First-principles data

When HfZr6TaN8 (Fm-3m) is calculated with DFT-PBEsol, the ΔH_f is -1.82 eV/atom. We ran r2SCAN+rVV10 on NbRe5Te8 (P1) (temperature: 300) and found that its lattice thermal conductivity along the c axis at 300 K (BTE, r2SCAN) is 6.19 W m⁻¹ K⁻¹. When BeSiP2 (Pmc21) is calculated with DFT-r2SCAN, the ΔH_f is -0.43 eV/atom. We ran r2SCAN+rVV10 on RbPrCdSe3(010) (Cmcm) and found that its specific surface energy is 0.33 J/m^2. When Rb3Po4O12 (Im-3m) is calculated with DFT-r2SCAN, the net magnetization is 0.00 μ_B/atom. We ran DFT-r2SCAN on Ti3Cu5ZnIn (R3m) and found that its shear modulus G is 52 GPa and its modulus of elasticity is 139 GPa. When Mo4N2H (P-3m1) is calculated with DFT-r2SCAN, the ΔH_f is -0.35 eV/atom. When the (331) surface of Hf6Sn2O (Fm-3m) is calculated with DFT-r2SCAN, the specific surface energy is 1.42 J/m^2. When TaBeB (I41md) is calculated with DFT-r2SCAN, the density ρ is 11.27 g cm⁻³, the ΔE vs. competing phases is -85 meV/atom, the atomisation energy per atom is 6.71 eV/atom and the DOS at E_F is 0.04 per eV per atom. When KCuO2 (Cmcm) is measured, the volume is 17.39 Å³/atom (diffraction). We ran DFT-r2SCAN on KCuO2 (Pmmm) and found that its volume per atom is 14.0 Å^3/atom. We ran r2SCAN+rVV10 on Sn3Ge4Si (I-42m) and found that its ΔH_f is 0.04 eV/atom. We ran r2SCAN+rVV10 on Ac5InTe4(100) (I4/m) and found that its specific surface energy is 0.75 J/m^2.